DFT results

LaKS2 (space group R-3m) was studied in r2SCAN and r2SCAN+rVV10, where its ε(0) equals 11.6. Within r2SCAN meta-GGA, ThTe2O6 (space group P2_1/c) is found to have an ε(0) of 12.7. Within r2SCAN and HSE06, Yb2O2(CN2) (space group P-3m1) is found to have an ε(0) of 11.1. MgSrBaAsP (space group Cmc2_1) was studied in r2SCAN and r2SCAN+rVV10, where its ε(0) equals 14.6. PbTl4I6 (space group Pbam) was studied in r2SCAN and r2SCAN+rVV10, where its ε(0) equals 20.2. MgV2O6 (space group Amm2) was studied in r2SCAN meta-GGA, where its ε(0) equals 12.0. Pt3Rb2S4 (space group Fmmm) was studied in r2SCAN and r2SCAN+rVV10, where its ε(0) equals 9.0. CoBa2TeO6 (space group Fm-3m) was studied in r2SCAN+U and HSE06, where its ε(0) equals 15.9. Al4BaAs2O12 (space group I4/m) was studied in r2SCAN meta-GGA, where its ε(0) equals 10.8. Within r2SCAN meta-GGA, rock-salt YN is found to have an ε(0) of 79.0. PbFCl-type LaSF was studied in r2SCAN meta-GGA, where its ε(0) equals 17.0. Within r2SCAN and HSE06, Cr3InZn2S8 (space group R-3m) is found to have an ε(0) of 10.9. Ca2FeAl2Si3O12(OH) (space group P21/m) was studied in r2SCAN+U and HSE06, where its ε(0) equals 14.8. CsCrCl3 (space group C2/c) was studied in r2SCAN+U+rVV10 and HSE06, where its ε(0) equals 6.4. Within r2SCAN meta-GGA, Ni4Zr3Sb2As2 (space group I-42m) is found to have an ε(0) of 21.9. Within r2SCAN meta-GGA, LiK2BO3 (space group C2) is found to have an ε(0) of 8.7. Within r2SCAN and r2SCAN+rVV10, Cd4HgTe5 (space group R3m) is found to have an ε(0) of 12.5. Within r2SCAN+U and HSE06, MnP4O12 (space group P2_1) is found to have an ε(0) of 5.7. Within r2SCAN meta-GGA, scheelite WSrO4 is found to have an ε(0) of 8.7. As measured, it has a static permittivity of 7.9 (ceramic, microwave frequency). Within r2SCAN meta-GGA, griceite (LiF) is found to have an ε(0) of 8.5. In the lab, it shows a static permittivity of 9 (298 K, dc). Ni3Rb2S4 (space group Fmmm) was studied in r2SCAN meta-GGA, where its ε(0) equals 8.8. Within r2SCAN meta-GGA, LiBC (space group P6_3/mmc) is found to have an ε(0) of 15.1. In the lab, it shows a static permittivity of 15 (Lorentz-oscillator fit of infrared reflectivity). Within r2SCAN meta-GGA, CdCu2SiTe2S2 (space group Fmm2) is found to have an ε(0) of 11.8. Within r2SCAN meta-GGA, TiZnCu2S4 (space group I-42m) is found to have an ε(0) of 13.2. Sm3Si6N11 (space group P4bm) was studied in r2SCAN meta-GGA, where its ε(0) equals 13.1. C2H6K3O8P (space group P-1) was studied in r2SCAN and r2SCAN+rVV10, where its ε(0) equals 4.8. Within r2SCAN and r2SCAN+rVV10, CdBiO2Cl (space group P2_1/m) is found to have an ε(0) of 14.7. wurtzite CuI was studied in r2SCAN and r2SCAN+rVV10, where its ε(0) equals 6.7. When CuI (F-43m) is measured, the static permittivity is 6.5 (experimental value quoted from Hanson et al.). Sc2Ba3TeO9 (space group P6_3mc) was studied in r2SCAN meta-GGA, where its ε(0) equals 23.5. PbFCl-type BaHCl was studied in r2SCAN meta-GGA, where its ε(0) equals 8.6. Within r2SCAN+rVV10 and HSE06, Ni(SCN)2 (space group C2/m) is found to have an ε(0) of 5.3. Within r2SCAN+U and HSE06, MnNiF6 (space group R-3) is found to have an ε(0) of 5.5.